DFT results

Within HSE06, ScAlGe in #11 is found to have a theoretical energy band gap of 0.00 eV. Within HSE06, Pb6SSe5 in #12 (+1% biaxial strain in the (100) plane, other dimensions held) is found to have a theoretical energy band gap of 0.82 eV. TiTaAu in #129 was studied in HISS+SOC, where its theoretical energy band gap equals 0.00 eV. Measurements on MgZnO2 (alloy, P63mc) find a band gap of 4.5 eV (film). MgZnO2 in R3m (at 4 GPa) was studied in HSE06, where its theoretical energy band gap equals 3.48 eV. aluminum monotelluride (AlTe) in #160 (at 6 GPa) was studied in HSE06+D3(BJ), where its theoretical energy band gap equals 0.82 eV. Al5Ge3 in #1 (on the lattice of Si5Ge3) was studied in HSE06, where its theoretical energy band gap equals 0.00 eV. Sn3Pb5O12 in #1 (+0.5% biaxial strain in the (001) plane) was studied in DD-r2SCANH+SOC, where its theoretical energy band gap equals 1.96 eV. As measured, TiSe2 (1T, normal state (1x1x1), P-3m1) has a band gap of 0.08 eV (300 K, ARPES). Within HSE06+D3(BJ), titanium diselenide (TiSe2) in #186 is found to have a theoretical energy band gap of 0.00 eV. In the lab, unstrained Cu2ZnGeSe4 (phase not stated) shows a band gap of 1.57 eV (300 K, direct, average or recommended value). Within HSE06, stannite Cu2ZnGeSe4 in I-42m (+2% biaxial strain in the (001) plane) is found to have a theoretical energy band gap of 0.81 eV. As measured, PbI2 (P-3m1) has a band gap of 2.3 eV (hexagonal, 300 K, direct). 2H-PbI2 in P-3m1 was studied in HSEsol, where its theoretical energy band gap equals 2.83 eV. Within LDA, CsLiZnO2 in #156 is found to have a theoretical energy band gap of 1.83 eV. Within HSE06, Pt5Cu in #123 (on the lattice of Au5Cu) is found to have a theoretical energy band gap of 0.00 eV. LaAgAuSi2 in F222 was studied in HSE06, where its theoretical energy band gap equals 0.00 eV. Zr2NbVN4 in #25 was studied in LDA, where its theoretical energy band gap equals 0.00 eV. full-Heusler MnFe2Si (-1.5% uniaxial strain along [001]) was studied in HSE06, where its theoretical energy band gap equals 0.00 eV. L21 TiCu2Al was studied in vdW-DF2, where its theoretical energy band gap equals 0.00 eV.